CsMn₂P₂ (space group I4/mmm, #139) by DFT (PBEsol) -> lattice constant a 3.753 Å, lattice constant c 14.47 Å, density 4.964 g/cm³, mean distance to the nearest neighbour 2.510 Å, shortest distance between two atoms 2.246 Å [experimental value: a = 4.095, c = 14.204 Å (298 K, X-ray powder diffraction)]